Simulation summary

Q: What does MACE-MPA-0 (machine-learned potential) give for trigonal ordered Hg<sub>0.5</sub>Zn<sub>0.5</sub>S<sub>0.5</sub>Se<sub>0.5</sub> in P3m1 (remark: without LO-TO splitting)?
A: The maximum zone-center phonon frequency (no LO-TO splitting) is 248 cm^-1.

Task: estimate the PBE result for orthorhombic CrTa in Cmmm (remark: without LO-TO splitting).
Answer: maximum zone-center phonon frequency (no LO-TO splitting) 232 cm^-1

Task: estimate the GFN1-xTB (tight binding) result for monoclinic Ge<sub>13</sub>C<sub>3</sub> in Cm (remark: doubtful: it relaxed to a cell whose proportions differ from the given one's by over 8%; without LO-TO splitting).
Answer: maximum zone-center phonon frequency (no LO-TO splitting) 603 cm^-1

Q: What does PET-OMat-S (machine-learned potential) give for In4AlN3Sb2 in R3m (remark: without LO-TO splitting)?
A: The maximum zone-center phonon frequency (no LO-TO splitting) is 726 cm^-1.

Q: What does GFN1-xTB (tight binding) give for trigonal NbW<sub>3</sub>S<sub>7</sub>Se in P3m1 (remark: without LO-TO splitting)?
A: The maximum zone-center phonon frequency (no LO-TO splitting) is 443 cm^-1.

Q: What does PBEsol give for A15 V<sub>3</sub>Si in Pm-3n (-0.5% biaxial strain in the (111) plane) (remark: without LO-TO splitting)?
A: The maximum zone-center phonon frequency (no LO-TO splitting) is 360 cm^-1.

Q: What does PBE give for tetragonal RuAl<sub>2</sub> in I4/mmm (-0.5% uniaxial strain along [100]) (remark: without LO-TO splitting)?
A: The maximum zone-center phonon frequency (no LO-TO splitting) is 439 cm^-1.

Task: estimate the PBE result for cubic SrTiO<sub>3</sub> (-3% biaxial strain in the (001) plane) (remark: without LO-TO splitting).
Answer: maximum zone-center phonon frequency (no LO-TO splitting) 583 cm^-1
Measurements on unstrained SrTiO3 (cubic perovskite, Pm-3m) find a highest zone-centre phonon of 546 cm⁻¹ (earlier experimental reports).

Q: What does PBEsol give for hexagonal TiB<sub>2</sub> (remark: without LO-TO splitting)?
A: The maximum zone-center phonon frequency (no LO-TO splitting) is 902 cm^-1.

Task: estimate the SevenNet-l3i5 (machine-learned potential) result for Y3TaO7 in Cmmm (remark: without LO-TO splitting).
Answer: maximum zone-center phonon frequency (no LO-TO splitting) 725 cm^-1

Task: estimate the PBEsol result for SrWO3 in Pm-3m (on the lattice of BaWO3) (remark: without LO-TO splitting).
Answer: maximum zone-center phonon frequency (no LO-TO splitting) 613 cm^-1

Q: What does PBEsol give for cubic LiAl in Fd-3m (on the lattice of LiIn) (remark: without LO-TO splitting)?
A: The maximum zone-center phonon frequency (no LO-TO splitting) is 280 cm^-1.

Task: estimate the PBEsol result for Ga3Al3As5Sb in P3m1 (+2% biaxial strain in the (0001) plane, other dimensions held) (remark: without LO-TO splitting).
Answer: maximum zone-center phonon frequency (no LO-TO splitting) 358 cm^-1

Q: What does PBEsol give for cubic Nb<sub>3</sub>TiO<sub>8</sub> in P-43m (remark: without LO-TO splitting)?
A: The maximum zone-center phonon frequency (no LO-TO splitting) is 712 cm^-1.

Q: What does EAM (force field) give for NiAg in P-6m2 (remark: without LO-TO splitting)?
A: The maximum zone-center phonon frequency (no LO-TO splitting) is 226 cm^-1.

Q: What does LDA give for rhombohedral La<sub>2</sub>ScAlO<sub>6</sub> in R-3 (on the lattice of La2LuAlO6) (remark: without LO-TO splitting)?
A: The maximum zone-center phonon frequency (no LO-TO splitting) is 678 cm^-1.